Simulation summary

Task: estimate the PBEsol result for a (130)-oriented surface of HfTi2N4 (Cmcm).
Answer: surface formation energy 1.66 J m-2

Task: estimate the r²SCAN+rVV10 result for Sr3Sc2O6 (I4/mmm).
Answer: electron effective mass for density of states calculations 2.41 m0, valence-band DOS effective mass 2.42 m0, minimum energy separation to the next conduction band for states near the CBM 2.35 eV, effective electron mass m_n* in the direction of lowest mass 0.88 m0, abs(E_c↑ − E_c↓) 0.00 eV and CB to CB+1 separation ΔE at the CBM k-point 2.48 eV

Task: estimate the an optimally tuned hybrid with spin-orbit coupling result for AgAsO3 (R-3).
Answer: computed band gap 3.59 eV

Q: What does r²SCAN give for CuBSeS (I212121)?
A: The mass per unit volume is 4.99 g cm⁻³, the energy above the convex hull of competing phases is 37 meV/atom and the cohesive energy E_c is 4.20 eV/atom.

Q: What does r²SCAN give for a (10-2)-oriented surface of Bi3CuNb12O36 (P1)?
A: The surface formation energy is 0.73 J m-2.

Q: What does the study of a defect (r²SCAN, against HSE06's band edges, with one trapped carrier's self-interaction removed) give for the F_i defect in Ca2Al2Sn2O9 (Pbcn)?
A: The defect formation energy (DFE) with E_F at the center of the band gap, under defect-favoring growth conditions is 2.51 eV and the F_i formation energy (E_F at midgap, elemental F reference) is -0.89 eV.

Task: estimate the HSE06 result for Ca3Ga2N4 (C2/c).
Answer: computed lowest direct bandgap 3.18 eV, computed band gap with SOC 3.18 eV, mass per unit volume 4.27 g cm⁻³ and energy above the convex hull of competing phases -38 meV/atom
Experiment gives it a density of 4.211 g/cm³ (α, monoclinic, X-ray density).

Q: What does HSE06 give for HgTi(BO3)2 (R-3)?
A: The computed band gap is 3.75 eV.

Q: What does r²SCAN+rVV10 give for orpiment (As2S3) (P21/c)?
A: The bulk modulus B is 21 GPa.
Experiment gives it a bulk modulus of 13.3 GPa (monoclinic alpha (orpiment), 300 K, high-pressure powder XRD).

Q: What does r²SCAN give for Ni4SiP (Pnma)?
A: The ΔH_f is -0.51 eV/atom.

Task: estimate the HSE06, as a correction to r²SCAN+rVV10 result for the (11-20) surface of rhombohedral Al4C3 (R-3m).
Answer: ionisation potential at the HSE06 level 4.98 eV and electron affinity χ calculated with HSE06 2.85 eV

Task: estimate the r²SCAN+D4 result for a (001)-oriented surface of V2O2(OH)3 (Cm) (remark: may be polar).
Answer: surface formation energy 0.65 J m-2

Task: estimate the r²SCAN result for ThIr2O6 (P-31m).
Answer: mean atomic volume 13.1 Å3/atom

Q: What does r²SCAN give for a (01-12)-oriented surface of Mo6Ni7 (R-3m)?
A: The surface formation energy is 2.72 J m-2.

Task: estimate the HSE06 result for anti-Ruddlesden-Popper Ca4Sb2O.
Answer: mean atomic volume 25.6 Å3/atom
As measured, it has a volume of 25.53 Å³/atom (diffraction).

Task: estimate the r²SCAN+rVV10 result for Pd5InSe2 (I4/mmm).
Answer: ΔH_f -0.42 eV/atom

Q: What does HSE06 give for Sc3MoO6 (R-3)?
A: The ΔH_f is -3.19 eV/atom.

Task: estimate the LDA result for α-PdSn2.
Answer: mean atomic volume 20.8 Å3/atom
When PdSn2 (I41/acd) is measured, the volume is 21.37 Å³/atom (diffraction).

Q: What does r²SCAN give for a (20-25)-oriented surface of MoB3 (molybdenum triboride) (R-3m)?
A: The surface formation energy is 3.11 J m-2.

Task: estimate the r²SCAN+rVV10 result for a (210)-oriented surface of Bi12GaO20 (I23).
Answer: surface formation energy 0.78 J m-2

Task: estimate the r²SCAN result for UPd2Ge2 (I4/mmm).
Answer: mean atomic volume 18.5 Å3/atom

Task: estimate the r²SCAN result for the (100) surface of Pt4AlGe3 (Cm).
Answer: surface formation energy 0.96 J m-2

Task: estimate the r²SCAN result for a (001)-oriented surface of Zr3Pd15Si2 (P4/mmm).
Answer: surface formation energy 0.67 J m-2

Q: What does r²SCAN give for Ti4TaMo (C2/m)?
A: The mean atomic volume is 16.9 Å3/atom.